Calculated properties

At the LAK level, monoclinic Pb$_2$SO$_5$ [#12] shows an average volume per atom of 15.9 Å^3/atom. In the lab, it shows a volume of 15.61 Å³/atom (diffraction).
According to optB88-vdW, rhombohedral AuNaC$_2$N$_2$ [#148] (under 2.5 GPa pressure) has a CBM effective mass of 0.15 m0.
According to PBE, monoclinic Nb$_3$TaC$_2$N$_2$ [#12] ((100) plane strained biaxially by +3%) has a DOS near E$_F$ (about ±0.2 eV) of 0.381 states/eV per atom, a strain energy of 30.63 meV/atom and a mean in-plane stress σ$_∥$ (positive = tensile) of 14.65 GPa.
According to LDA, hexagonal InBN$_2$ [#187] has a ΔE$_f$ of 0.79 eV atom⁻¹.
According to PET-OMAD-S (machine-learned potential), zinc-blende HgSe [F-43m] (+1.5% biaxial strain in the (001) plane) has an average volume per atom of 29.0 Å^3/atom. When unstrained HgSe (F-43m) is measured, the volume is 28.15 Å³/atom (diffraction).
At the PBE level, tetragonal ordered W$_{0.75}$Mo$_{0.25}$O$_3$ [#75] (ε_[001] = -2%, uniaxial) shows a mean ε$_{trans}$ of 0.352 %.
According to MACE-MPA-0 (machine-learned potential), triclinic Cu$_2$LiNaO$_4$ [#2] ((010) plane strained biaxially by +1.5%) has a strain energy of 1.748 meV/atom and a mean in-plane stress σ$_∥$ (positive = tensile) of 1.621 GPa.
According to PBE+U, rhombohedral VPdSr$_3$O$_6$ [#167] has a maximum spin magnetic moment on a single atom of 2.520 Bohr magnetons.
According to PBEsol, rhombohedral HgNaBr$_2$ [#166] has a ΔE$_f$ of -0.87 eV atom⁻¹.
According to PBEsol, orthorhombic SnVS$_4$ [#65] (under 3 GPa pressure) has a net magnetization of 0.17 μ_B/atom.
At the MS2 level, orthorhombic Al$_2$Ba$_3$Si$_2$ [#71] (remark: doubtful: it includes the strain energy of another functional's geometry) shows a ΔE$_f$ of -0.41 eV atom⁻¹.
According to HSE06, tetragonal ZnHgSTe [#115] has a calculated bandgap of 0.65 eV.
At the SevenNet-0 (machine-learned potential) level, RuCo2PtAl4 [Cmmm] (remark: without LO-TO splitting) shows an ω$_{max}$(Γ) of 376 cm-1.
At the PBE level, orthorhombic ZnGeN$_2$ ((010) plane strained biaxially by -2.4%) shows a longest N–neighbour distance in the first coordination sphere of 2.058 angstrom and an out-of-plane strain normal to (010) of 1.776 %.
According to PBEsol, tetragonal Zn$_2$HgCdTe$_4$ [#82] (ε_[110] = +1.5%, uniaxial) has a mean ε$_{trans}$ of -0.479 %.
At the r2SCAN level, rhombohedral GaInPSb [#160] shows a DOS near E$_F$ (about ±0.2 eV) of 0.114 states/eV per atom.
At the PBE level, monoclinic InScY$_6$N$_8$ [#10] shows a unit-cell parameter a of 5.947 angstrom, a unit-cell edge length b of 3.424 angstrom, a cell length c of 11.26 angstrom, a ρ of 5.918 g/cc, a mean distance to the closest neighbouring atom of 2.395 angstrom and an angle β between the conventional lattice vectors a and c of 99.82 °.
According to PET-MAD-S 1.6 (machine-learned potential), trigonal ordered AlP$_{0.5}$Sb$_{0.5}$ [#156] has an average volume per atom of 24.8 Å^3/atom.
At the PET-OMat-S (machine-learned potential) level, trigonal PtRu$_4$ [#164] shows an average volume per atom of 14.2 Å^3/atom.
At the r2SCAN level, Li2ClBr [P3m1] (-1% biaxial strain in the (0001) plane) shows a strain energy of 0.539 meV/atom and a mean in-plane stress σ$_∥$ (positive = tensile) of -0.389 GPa.
At the LDA level, Sn2OF2 [C2/m] (-2.25% uniaxial strain along [001]) (remark: doubtful) shows a directionally averaged hole effective mass (harmonic mean) of 0.819 m0.
According to PBE, an isolated sheet of Sc$_2$SeTe$_2$ (uniaxial strain ε$_{yy}$ = +1%, y in-plane and ⊥ shortest lattice vector) has a calculated bandgap of 0.72 eV.
According to LDA, monoclinic In$_2$Ag$_2$SSe$_3$ [#5] has a ⟨d⟩ from the Ag site to its 4 NNs of 2.550 angstrom.
At the rev-vdW-DF2 level, trigonal Ge$_2$SiC [#156] (under 1.5 GPa pressure) shows a DOS near E$_F$ (about ±0.2 eV) of 0.424 states/eV per atom and a mean Fermi speed of 6.192 10⁵ m/s.
At the PBE+D3(BJ) level, trigonal ordered Hf$_{0.5}$Zr$_{0.5}$S$_2$ [#164] (under 2 GPa pressure) shows a ΔV/V of -4.636 %.
At the PBEsol level, rhombohedral ordered Ge$_{0.125}$Si$_{0.875}$ [#160] ((0001) plane strained biaxially by -0.8%) shows a unit-cell parameter a of 3.830 angstrom, a cell length c of 37.93 angstrom, a ρ of 2.784 g/cc, a mean distance to the closest neighbouring atom of 2.349 angstrom, a shortest Si nearest-neighbour distance of 2.346 angstrom and a longest Si–neighbour distance in the first coordination sphere of 2.396 angstrom.
At the PBEsol level, cubic WS$_3$ [#221] ((001) plane strained biaxially by +3%) shows a mean in-plane stress σ$_∥$ (positive = tensile) of 6.309 GPa.
At the PBEsol level, hexagonal TiS$_2$ [#194] (under 4 GPa pressure) shows a ρ of 3.618 g/cc, a mean distance to the closest neighbouring atom of 2.399 angstrom and a d$_{min}$(Ti–any atom) of 2.399 angstrom. As measured, TiS2 (hexagonal, P-3m1) at ambient pressure has a density of 3.22 g/cm³.
At the PBEsol level, ZrNi2 [Fd-3m] (at 3 GPa) shows a unit-cell parameter a of 6.834 angstrom, a ρ of 8.681 g/cc, a mean distance to the closest neighbouring atom of 2.555 angstrom, a shortest Zr nearest-neighbour distance of 2.833 angstrom, a longest Zr–neighbour distance in the first coordination sphere of 2.959 angstrom and a ΔV/V of -1.700 %. In experiments on ZrNi2 (C15, Fd-3m) at ambient pressure, a = 6.902 Å (X-ray diffraction).
According to r2SCAN, Pt2Pd3Ge2Sn3 [P3m1] (at 2 GPa) has a unit-cell parameter a of 4.062 angstrom, a cell length c of 13.81 angstrom, a ρ of 10.19 g/cc, a mean distance to the closest neighbouring atom of 2.599 angstrom, a shortest Pd nearest-neighbour distance of 2.495 angstrom and a longest Pd–neighbour distance in the first coordination sphere of 2.882 angstrom.
According to PBEsol, cubic Mn$_3$Si [#221] has a ρ of 7.230 g/cc, a mean distance to the closest neighbouring atom of 2.502 angstrom, a unit-cell parameter a of 3.538 angstrom and a ⟨d⟩ from the Mn site to its 12 NNs of 2.502 angstrom. Measurements on Mn3Si (low temperature form, Fm-3m) find a density of 6.71 g/cm³ (pycnometry).
At the rVV10 level, trigonal Nb$_3$WSe$_4$Te$_4$ [#156] (remark: doubtful) shows a DOS near E$_F$ (about ±0.4 eV) of 0.645 states/eV per atom.